First-principles data

(101) tetragonal scheelite bismuth vanadate surface in I41/a, 14.0 Å film by PBEsol+U => ionization potential 5.97 eV
YZrZn2, (110) slab, about 7 Å thick (on the ordered crystal's own axes), with La for the outermost Y by WC => work function 2.34 eV
(110) Zr3Fe2Ir surface in P4/mmm, 6.8 Å film by PBEsol+DMFT => largest lasting moment of a d shell in the paramagnet 1.111 μB, largest instantaneous moment of a d shell 2.032 μB, mass enhancement of the quasiparticles 1.970
HfGeSi2O8 in Immm, neutral O vacancy (next to 1 Ge, 1 Hf and 1 Si), 36-atom cell by HSE06 => mean outward shift of the defect site's first shell of neighbours -0.107 Å, largest shift of a host atom 0.267 Å
hexagonal InGaO3 in P63/mmc, Co substituting for Ga, 1 in 8 by BEEF-vdW (remark: doubtful) => substitution energy 2.95 eV
NbCu2 in I4/mmm by HSE12s => density of states within about 0.2 eV of the Fermi level 0.665 states/eV per atom, mean Fermi velocity 6.148 10⁵ m/s
cubic barium zirconate in Pm-3m, point defect Cr(Zr), 1 in 8 by GGA-PBEsol => net spin moment of the cell 2 μB, largest spin moment on one atom 1.746 μB
ScTe4 in P4/mcc by OFR2 (remark: doubtful: it includes the strain energy of another functional's geometry) => energy of formation -0.62 eV per atom
InAlSe2 in I4/mcm, point defect Cl(Se), 1 in 16 by r²SCAN => lattice constant a 8.365 Å, lattice constant c 6.052 Å, mean distance from the doped site to its 2 nearest neighbours 2.316 Å, change in volume per atom 2.825 %
(100) Sr2Cu2ZnO2S2 surface in I4/mmm, 7.9 Å film by HSE06 => calculated smallest direct gap 1.887 eV
NaO (sodium peroxide) in Immm, (010) surface, 12.1 Å film by vdW-DF-C09 => electron affinity 2.31 eV
(101) Ba4SnP surface in P4/mmm, 13.7 Å film by r²SCAN => work function 1.67 eV
PdSe (palladium(II) selenide) in P42/mmc, point defect As(Se), 12.5% As by HISS => density of states within about 0.4 eV of the Fermi level 0.131 states/eV per atom
Li3SrTa4O12 in Im-3 by r²SCAN => lattice constant a 7.650 Å
CdI2-type silicon disulfide in P-3m1, point defect Cd(Si), 1 in 9 by r2SCAN+rVV10 => substitution energy 2.74 eV
(110) Ta5VMo4 surface in P4/mmm, 6.8 Å film by GGA-PBEsol => work function 4.79 eV
(11-20) ZrFeSb surface in P63mc, 10.8 Å film by HISS (remark: doubtful) => work function 4.19 eV
(10-11) TaW2Mo2 surface in R-3m, 11.2 Å film by GGA-PBEsol => work function 3.91 eV
TiMoMn4 in F-43m, point defect Ag(Ti), 1 in 4 by SCAN (remark: doubtful: it includes the strain energy of another functional's geometry) => substitution energy 1.94 eV
(010) CdHg2Zn2Te5 surface in R3m, 8.9 Å film by LDA => electron affinity 4.30 eV
ZrSe2 (zirconium diselenide) in R-3m, freestanding sheet, 4 layers by r2SCAN+D3(BJ) => electron affinity 5.31 eV [lab value: ZrSe2 (P-3m1): electron affinity 5.02 eV ((001) face, photoemission threshold minus known band gap)]
InAl2PSb2 in P3m1, (11-20) surface, 4.3 Å film by HISS => calculated band gap 2.45 eV
TiMo4 in R-3m, point defect Sc(Ti), 1 in 7 by r²SCAN => lattice constant a 4.448 Å, lattice constant c 13.76 Å, mean distance from the doped site to its 14 nearest neighbours 2.934 Å, change in volume per atom 0.636 %
Ta2NbMoSe8 in P-6m2 by r2SCAN+rVV10 => density of states within about 0.4 eV of the Fermi level 0.514 states/eV per atom